Simulation summary

When monoclinic CoNb$_4$S$_9$ (No. 8) (spin-restricted) is calculated with r²SCAN+rVV10, the atomic volume is 22.3 Å³ per atom. When LuRhAl (Pnma) is calculated with r2SCAN, the atomic volume is 18.2 Å³ per atom. When Sr2PbO4 (Pbam) is calculated with r2SCAN, the atomic volume is 15.7 Å³ per atom. In experiments on it, the volume is 15.47 Å³/atom (diffraction). When hexagonal HfN (No. 194) is calculated with PBEsol, the atomic volume is 11.6 Å³ per atom. As measured, HfN (Fm-3m) has a volume of 11.53 Å³/atom (diffraction).